Computed values

| formula | symmetry | case | observed | functional | result |
|---|---|---|---|---|---|
| trigonal Sr₃Sn₄As₅ | P-3m1, trigonal | - | - | r2SCAN+rVV10 | volume 28 Å³ per atom |
| orthorhombic K₃VO₄ | Pnma, orthorhombic | H interstitial defect | - | the study of a defect (r2SCAN, against HSE06's band edges) | defect's formation energy in mid-gap, under the growth that favours it 0.79 eV |
| LiCu3Ge2O6 | C2/m | - | - | hybrid DFT (HSE06) | volume 10 Å³ per atom |
| InS | P-6m2 | - | InS (Pnnm): band gap = 1.9 eV (single crystal, 300 K, optical measurements) | DD-r2SCANH with spin-orbit coupling | calculated band gap 1.9 eV |
| orthorhombic Zr₃TaC₄(201) surface | Cmmm, orthorhombic | - | - | DFT (r2SCAN) | surface energy 1.6 J/m² |
| triclinic Ga₅Al₃TiO₁₄ | P1, triclinic | pair: Al Ga | - | a learned potential, in random cells that it relaxed and DFT didn't | ordering energy by a learned potential, in cells that it relaxed and DFT didn't 0.0 meV per atom |
| triclinic CoVO₃ | P-1, triclinic | - | - | r2SCAN+U | overpotential of oxygen evolution 0.68 V; free energy of the step from OH to O 1.91 eV; free energy of adsorbed OH 0.41 eV; distance from 1.6 eV of the free energy of the step from OH to O 0.31 eV |
| hexagonal ZrI₃(10-10) surface | P6₃/mcm, hexagonal | slab: large | - | DFT (r2SCAN) | adsorption energy of H by r2SCAN 0.31 eV; adsorption energy of CO by r2SCAN -0.06 eV; adsorption energy of H less that of CO by r2SCAN 0.36 eV |
| tetragonal CrFe₂Pt₄ | I4/mmm, tetragonal | - | - | DFT (r2SCAN) | largest atomic moment 3.38 μB; magnetisation 0.00 T; size of the spin polarisation at Fermi level 0.00 %; lead of parallel spins over the best other order -116 meV per magnetic atom |
| triclinic Hf₃ZrO₈ | P1, triclinic | - | - | DFT (r2SCAN) | density 9.00 g/cm³; energy above competing phases 0 meV/atom; cohesive energy 7.75 eV/atom |
| monoclinic HgTiO₃ | C2/m, monoclinic | - | - | hybrid DFT (HSE06) | calculated least direct gap 3.65 eV; calculated band gap with spin-orbit coupling 3.28 eV |
| NiFe2O4 | Imma | - | NiFe2O4 (spinel, Fd-3m): density = 5.38 g/cm³ (298 K) | DFT (r2SCAN) | density 5.39 g/cm³; energy above competing phases 33 meV/atom; cohesive energy 5.16 eV/atom |